First-principles data

NbGeO4 in I-4 by MACE-MPA-0 (machine-learned potential) -> volume per atom 22 A^3/atom
InAl3SbAs3 in Pmm2 by BEEF-vdW -> volume per atom 27 A^3/atom
Fe2CoGe in F-43m by MS-B86bl -> magnetization M 1.3 Bohr magnetons per atom [lab value: saturation moment per atom 1.35 μB (polycrystal, 5 K, SQUID magnetometry at 5 T)]
Ti3S4Te2 in C2/m by r²SCAN+D3(BJ) -> mean first-shell distance ⟨R⟩ for the Ti site 2.496 Å